First-principles data

compound & symmetry & case & theory & remark & result & expt. \\
\hline
Ba$_{6}$Se$_{3}$TeS$_{2}$ & C2/m, No. 12 & - & r2SCAN & without LO-TO splitting & top zone-centre optical mode 182 cm⁻¹ & - \\
Sn$_{4}$Te$_{5}$ & I4/m, No. 87 & - & r2SCAN & without LO-TO splitting & top zone-centre optical mode 121 cm⁻¹ & - \\
Mn$_{4}$HgSTe$_{4}$ & R3m, No. 160 & using the Mg$_{4}$HgSTe$_{4}$ cell parameters & PBEsol & - & mean density of states in a window of roughly ±0.2 eV centred on E$_{F}$ 0.382 states/eV per atom; spin polarization P close to the Fermi level -74.95 %; maximum local spin moment 4.525 Bohr magnetons & - \\
half-Heusler HfPdSn & - & - & r2SCAN & - & lattice parameter along the a axis 6.318 Å; mass density 10.63 g cm⁻³; mean nearest-neighbour (NN) spacing 2.736 Å; shortest center-to-vertex distance in the Sn coordination polyhedron 2.736 Å; maximum distance from Sn to its first-shell neighbors 2.736 Å & a = 6.299 Å (diffraction) \\
SrPdF6 & Fm-3m & - & HSEsol & - & bulk modulus K 54 GPa & - \\
VMo$_{2}$ & C2/m, No. 12 & - & HSE06 & - & calculated E$_{g}$ 0.00 eV & - \\
Rb3NaI4 & Cmmm & - & PET-OMat-S (machine-learned potential) & - & bulk modulus K 10 GPa & - \\
SiC & C2/m, No. 12 & -1.2% [100] uniaxial strain & GFN1-xTB (tight binding) & without LO-TO splitting & top zone-centre optical mode 882 cm⁻¹ & unstrained SiC (3-layer polytype, F-43m): highest zone-centre phonon 795 cm⁻¹ (Raman) \\
Li$_{3}$Sb & Fm$\bar{3}$m, No. 225 & +2% (001) biaxial strain & PBEsol on HSE06 bands+SOC & doubtful: the differences between the cells may be largely numerical noise or rounding & hole mobility μ$_{h}$ at 300 K (averaged over directions) 99.36 cm² V⁻¹ s⁻¹; average hole mobility in the strained plane at 300 K 100.5 cm² V⁻¹ s⁻¹; mobility of holes along the normal to the strained plane at T = 300 K 97.04 cm² V⁻¹ s⁻¹ & - \\
AuCu$_{4}$InSn$_{2}$ & Pmm2, No. 25 & - & LDA & - & V/N 17.1 Å^3/atom & - \\
NbCu$_{2}$ & I4/mmm, No. 139 & - & BEEF-vdW & - & softest optical mode frequency at q = 0 (negative if unstable) 146.9 cm⁻¹ & - \\
Ru$_{2}$AlSi & Fm$\bar{3}$m, No. 225 & - & rev-vdW-DF2 & - & mean density of states in a window of roughly ±0.2 eV centred on E$_{F}$ 0.446 states/eV per atom; average Fermi velocity 5.986 10⁵ m/s & - \\